At the r2SCAN level, WNa₂K₂O₅ [C2/c, No. 15] shows a computed band gap of 4.15 eV.

At the r2SCAN level, Ir₂ErSi₂ [I4/mmm, No. 139] (remark: 4f levels left out) shows a computed band gap of 0.00 eV.

According to HSE06, CaNaAs [F4̄3m, No. 216] has a computed band gap of 2.36 eV.

At the HSE06 level, Ga2Al2SeS5 [Pc] shows a computed band gap of 3.14 eV.

According to HSE06, Ca₃AsBr₃ [Pm3̄m, No. 221] has a computed band gap of 2.49 eV.

According to HSE06, InZnIO₆ [P312, No. 149] has a computed band gap of 2.40 eV.

According to r2SCAN, Zn₂Ca [Imma, No. 74] has a computed band gap of 0.00 eV.

At the rev-vdW-DF2 level, HgF₂ [P3̄m1, No. 164] shows a computed band gap of 0.87 eV.

At the r²SCAN+rVV10 level, PtPo₂ [P3̄m1, No. 164] shows a computed band gap of 0.00 eV.

At the HSE06 level, BaCsAs [P4/nmm, No. 129] shows a computed band gap of 1.52 eV.

According to LDA, Ir₂W [Pnma, No. 62] has a computed band gap of 0.00 eV.

At the HSE06 level, HfSiO4 [I41/amd] shows a computed band gap of 7.28 eV. Measurements on HfSiO4 (amorphous) find a band gap of 6.0 eV.

At the HSE06 level, KGeIO₆ [P312, No. 149] shows a computed band gap of 4.64 eV.

At the DD-r²SCANH with spin-orbit coupling level, CsBr₂F [P6̄m2, No. 187] shows a computed band gap of 4.97 eV.

At the r2SCAN level, CuMnAs [Pnma, No. 62] shows a computed band gap of 0.09 eV.

At the HSE06 level, LuNa₃Cl₆ [P2₁/c, No. 14] shows a computed band gap of 6.78 eV.

At the HSE06 level, Rb₂Si₃B₂O₁₀ [I2₁2₁2₁, No. 24] shows a computed band gap of 6.73 eV.

According to r2SCAN, ScGeAsO6 [P312] has a computed band gap of 4.10 eV.

According to HSE06, GaLiO₂ [Pmc2₁, No. 26] has a computed band gap of 4.99 eV. In experiments on GaLiO2 (Pna21), the band gap is 5.6 eV (powder, optical band gap).

At the HSE06 level, ZnTl₂Se₄ [P1, No. 1] shows a computed band gap of 1.23 eV.

At the r²SCAN+rVV10 level, HfCs₂F₆ [P3̄m1, No. 164] shows a computed band gap of 8.25 eV.

According to HSE06, scheelite-type CaMoO4 [I41/a] has a computed band gap of 4.87 eV. Measurements on it find a band gap of 4.5 eV (tetragonal scheelite, single crystal, optical absorption).

At the LDA level, Pt₂LaBa₂ [P3̄m1, No. 164] shows a computed band gap of 0.00 eV.

According to HSE06, monoclinic Li₂CO₃ has a computed band gap of 7.12 eV. When it is measured, the optical gap is 7.5 eV (roughly, between 7.1 and 7.6 eV by the onset's assumed shape, at 295 K, by reflection electron energy loss spectroscopy).

At the HSE06 level, Ca₂BaSb₂ [Pnma, No. 62] shows a computed band gap of 1.08 eV.

According to HSE06, Mg₂CaSb₂ [P3̄m1, No. 164] has a computed band gap of 1.34 eV.

At the HSE06 level, stibioclaudetite (SbAsO₃) shows a computed band gap of 4.40 eV.

According to r²SCAN+rVV10, Ta₃BS [Cmcm, No. 63] has a computed band gap of 0.00 eV.

At the r²SCAN+D4 level, NeWS2 [P-6m2] shows a computed band gap of 1.89 eV.

According to HSE06, SnPbO₄ [P2/c, No. 13] has a computed band gap of 1.48 eV.

According to r2SCAN, Ba3Cd2Zn4O9 [Immm] has a computed band gap of 1.33 eV.

At the r2SCAN level, Ga₅ZnLa₃Sr [Amm2, No. 38] shows a computed band gap of 0.00 eV.